DFT results

formula	method	formation energy [eV atom⁻¹]	measured
beta-Ag2Te	DFT (r2SCAN)	-0.09	formation enthalpy = -37.22 kJ/mol (tabulated standard enthalpy of formation)